First-principles data

formula & symmetry & case & theory & remark & result & lab value \\
\hline
CoMn$_5$V$_4$ & #83 & - & r2SCAN meta-GGA & - & formation energy from the elements -0.21 eV/atom & - \\
Li28Zr17N32 & Cm & - & r2SCAN meta-GGA & - & average volume per atom 10.5 Å3/atom & - \\
ThCe$_2$PbGe$_4$O$_{16}$ & #1 & - & r2SCAN meta-GGA & - & average volume per atom 12.6 Å3/atom & - \\
ordered ZrGe$_{0.125}$Si$_{0.875}$ & #11 & - & r2SCAN meta-GGA & - & magnetic moment per atom 0.00 μ_B/atom & - \\
Ga$_2$Mo & #63 & - & r²SCAN+rVV10 & - & formation energy from the elements -0.20 eV/atom & - \\
Li2MgAl2S5 & P21 & neutral Mg vacancy & r2SCAN meta-GGA & - & change in net magnetic moment per vacancy 2 μB & - \\
CuYCa$_2$S$_4$ & #62 & - & a learned potential, on a structure that the potential relaxed and DFT didn't & - & MLIP-relaxed volume (no DFT relaxation) 22.28 Å3/atom; ΔE$_f$ with both energy and relaxation from an ML potential instead of DFT -2.001 eV/atom; energy relative to competing phases from a machine-learning potential, on a geometry optimized with the potential but not with DFT 59 meV per atom & - \\
CsNO$_2$ (caesium nitrite) & #152 & - & DD-RSH-CAM with spin-orbit coupling & - & calculated lowest direct band-to-band transition energy minus band gap in DD-RSH-CAM 0.15 eV & - \\
Cd$_{10}$GdLiO$_8$S$_4$ & #1 & - & r2SCAN meta-GGA & - & incompressibility 60 GPa & - \\
GaPtPd$_2$ & #127 & - & r2SCAN meta-GGA & - & formation energy from the elements -0.48 eV/atom & - \\
TiSi$_2$O$_6$ & #15 & - & r²SCANh & - & formation energy from the elements -3.13 eV/atom & - \\
Li5Ta6Se12 & P-31m & - & r2SCAN meta-GGA & - & average volume per atom 18.9 Å3/atom & - \\
RhPtLiO$_4$ & #91 & - & r2SCAN meta-GGA & - & volumetric mass density 7.73 g/cm3; formation energy ΔE$_{cp}$ relative to the most competing phases -5 meV per atom; E$_{coh}$ per atom 4.58 eV/atom & - \\
Pb$_8$Te & #139 & - & r²SCAN+rVV10 & - & formation energy from the elements -0.01 eV/atom & - \\
Sr3WO6 & Cc & - & HSE06 hybrid DFT & - & calculated minimum direct energy gap 4.60 eV & - \\
Ni$_2$Ta$_3$Si (111) surface & #227 & spin-restricted & r2SCAN meta-GGA & - & specific surface energy 2.83 J/m2 & - \\
In$_3$Zn$_3$As$_4$Te$_2$ & #115 & - & r²SCAN+rVV10 & - & incompressibility 58 GPa & - \\
YO$_3$ & #12 & - & r²SCAN+rVV10 & - & volumetric mass density 3.98 g/cm3; E$_{coh}$ per atom 5.54 eV/atom & - \\
Ga$_2$CuCa$_2$P$_3$ & #187 & - & r2SCAN meta-GGA & - & average volume per atom 20.1 Å3/atom & - \\
Y9Co8Ga2Al5 & Pm & (10-1) surface & r2SCAN meta-GGA & - & specific surface energy 1.30 J/m2 & - \\
Ca2Ag3SbO6 & C2/m & - & HSE06 hybrid DFT & - & calculated minimum direct energy gap 2.63 eV; calculated E$_g$^SOC 2.55 eV; volumetric mass density 5.52 g/cm3; formation energy ΔE$_{cp}$ relative to the most competing phases -55 meV per atom & - \\
chalcopyrite MgSiAs2 & I-42d & - & HSE06+D3 & - & calculated E$_g$ 1.68 eV & optical gap 1.83 eV (at an unstated temperature) \\
Al$_2$Cu$_2$Te$_3$Se & #17 & - & HSE06 with spin-orbit coupling where it matters, averaged at 300 K, over all directions & - & direction-averaged hole mass from HSE06 0.59 m_e & - \\
SnNiLi & #194 & - & r²SCAN+rVV10 & - & magnetic moment per atom 0.00 μ_B/atom & - \\
kotoite-type cadmium orthoborate & - & carriers: electrons & HSE06 with spin-orbit coupling where it matters, at 300 K & - & electron density-of-states effective mass (HSE06) 0.39 m_e & - \\
Zn$_2$CaN$_2$ (01$\bar{1}$1) surface & #164 & - & r2SCAN meta-GGA & on (01−11), C next to Ca, H to N & dissociative chemisorption energy of CH$_4$ with fragments on neighbouring sites at the r²SCAN level 0.58 eV & - \\
Ta$_8$N$_{13}$ & #25 & spin-restricted & r2SCAN meta-GGA & - & volumetric mass density 9.92 g/cm3; E$_{coh}$ per atom 7.23 eV/atom; DOS at the Fermi level 0.11 per eV per atom & - \\
SnBa$_3$O$_5$ & #123 & - & BEEF-vdW & - & formation energy from the elements -2.45 eV/atom & - \\
Ni$_{16}$Mg$_6$Si$_7$ & #225 & - & r2SCAN meta-GGA & - & shear modulus 85 GPa; E 218 GPa & - \\
Al2Te2Se & C2221 & - & r²SCAN+rVV10 & - & magnetic moment per atom 0.00 μ_B/atom & - \\
In$_2$V$_2$N & #166 & - & r2SCAN meta-GGA & - & shear modulus 47 GPa; E 124 GPa & - \\
LaTa2O5N & Pnma & - & r2SCAN meta-GGA & - & magnetic moment per atom 0.00 μ_B/atom & - \\